Simulation summary

rhombohedral Mg<sub>3</sub>Ag<sub>12</sub>Cd<sub>3</sub>Al<sub>2</sub> [R32, rhombohedral] | PBEsol | V/N: 17.5 Å3/atom
hexagonal Zr<sub>3</sub>Nb<sub>2</sub>Ga<sub>3</sub> [P6<sub>3</sub>/mcm, hexagonal] | PBEsol | enthalpy of formation: -0.54 eV per atom
orthorhombic Rb<sub>2</sub>SnO<sub>3</sub> [Cmc2<sub>1</sub>, orthorhombic] | optB86b-vdW | magnetization M: 0.00 μB per atom
trigonal Ba<sub>5</sub>Ge<sub>2</sub>I<sub>2</sub>F<sub>10</sub> [P-3m1, trigonal] | a learned potential, on a structure that the potential relaxed and DFT didn't | MLIP-relaxed volume (no DFT relaxation): 23.31 Å3/atom | MLIP formation energy (MLIP-relaxed structure, no DFT relaxation): -3.307 eV per atom | MLP-predicted formation energy with respect to competing phases for a structure relaxed by the MLP only, without DFT: 82 meV per atom
rhombohedral CPN<sub>3</sub> [R-3c, rhombohedral] | HSE06 | electronic contribution to the dielectric constant: 6.43 | wavenumber of the lowest optical phonon at the Γ point: 443 cm⁻¹ | top of the phonon spectrum at Γ with the LO–TO correction applied: 1592 cm⁻¹
tetragonal ScCo<sub>2</sub>Ge<sub>2</sub> [I4/mmm, tetragonal] | r²SCAN, from the optical spectrum | Drude plasma energy ħω_p: 3.15 eV
rhombohedral Mg<sub>2</sub>RuH<sub>6</sub> [R-3, rhombohedral] | an optimally tuned hybrid with spin-orbit coupling | calculated band gap E<sub>g</sub>: 4.75 eV
trigonal Nb<sub>2</sub>CSe<sub>2</sub> [P-3m1, trigonal] | r²SCAN+D4 | D<sub>calc</sub>: 6.74 g/cm^3 | DOS(E<sub>F</sub>): 0.20 per eV per atom
tetragonal BaCdBiAs [I4/mmm, tetragonal] | r²SCAN+rVV10, from the optical spectrum | Drude plasma energy ħω_p: 3.56 eV
cubic PdSb<sub>2</sub> [Fm-3m, cubic] | PBEsol | magnetization M: 0.00 μB per atom
monoclinic HfSe<sub>2</sub>S [P2<sub>1</sub>/m, monoclinic] | derived from a calculation of effective masses (r²SCAN on HSE06+D3's structure, without spin-orbit coupling) | smallest electron effective mass parallel to the layers from r²SCAN: 0.10 m_0 | in-plane electron effective mass anisotropy m*<sub>max</sub>/m*<sub>min</sub> (r2SCAN): 62.3
Pd4Ga3Si [R3] | anisotropic Eliashberg theory in PBEsol | superconducting transition temperature from anisotropic Eliashberg theory: 0.0 K
cubic Re<sub>3</sub>As<sub>7</sub> [Im-3m, cubic] | r²SCAN | enthalpy of formation: -0.08 eV per atom [experimental value: formation enthalpy = -95.395 kJ/mol (single crystal, 298.15 K)]
zinc blende CdSe | r²SCAN+rVV10 | V/N: 28.4 Å3/atom [experimental value: CdSe (P63mc): volume = 28.05 Å³/atom (diffraction)]
tetragonal BeAl<sub>2</sub>S<sub>4</sub> [I-42m, tetragonal] | r²SCAN (remark: without LO-TO splitting) | highest optical phonon frequency at Γ: 530 cm⁻¹
Cs2Au [Fm-3m] | r²SCAN | calculated band gap E<sub>g</sub>: 0.00 eV
orthorhombic Na<sub>2</sub>PdCl<sub>4</sub> [Cmmm, orthorhombic] | r²SCAN+rVV10 | enthalpy of formation: -1.42 eV per atom
Ti2GaSb3 [P-4m2] | r²SCAN | magnetization M: 0.00 μB per atom
triclinic Hg<sub>2</sub>WTe<sub>2</sub>O<sub>8</sub> [P-1, triclinic] | r²SCAN | D<sub>calc</sub>: 6.56 g/cm^3 | energy above the lowest-energy combination of other phases: 45 meV per atom | cohesion energy: 4.03 eV per atom
tetragonal WOCl<sub>4</sub> [I4, tetragonal] | HSE06 | calculated band gap E<sub>g</sub>: 2.93 eV
TaO(AsO4) [P4/n] | r²SCAN | electronic contribution to the dielectric constant: 4.02 | wavenumber of the lowest optical phonon at the Γ point: 79 cm⁻¹ | top of the phonon spectrum at Γ with the LO–TO correction applied: 1023 cm⁻¹ | mean wavenumber of the polar vibrational modes: 255 cm⁻¹
orthorhombic RbLaNb<sub>2</sub>O<sub>7</sub> [Ima2, orthorhombic], element: Rb | a learned potential, harmonic, on a structure that the potential relaxed and DFT didn't | frequency of the softest zone-centre optic mode with a machine-learning interatomic potential (negative when imaginary): 14 cm⁻¹ | maximum phonon frequency at Γ from a machine-learned interatomic potential (no NAC): 950 cm⁻¹ | phonon ω<sub>min</sub> over cell-doubling q (ML potential, < 0 if imaginary): 13 cm⁻¹ | largest imaginary phonon frequency from a machine-learning potential (given as negative, 0 if none): 0 cm⁻¹ | highest phonon frequency from a machine-learned interatomic potential: 952 cm⁻¹ | average phonon frequency from a machine-learning interatomic potential: 329 cm⁻¹ [experimental value: RbLaNb2O7 (P4/mmm): highest zone-centre phonon = 930 cm⁻¹ (powder, Raman)]
orthorhombic Sr<sub>3</sub>SnSe<sub>2</sub>S<sub>2</sub> [Fmm2, orthorhombic] | r²SCAN | magnetization M: 0.00 μB per atom
Ag2MnCl4 [Cmmm] | r²SCAN+U+rVV10 | electron effective mass m*: 0.33 m_0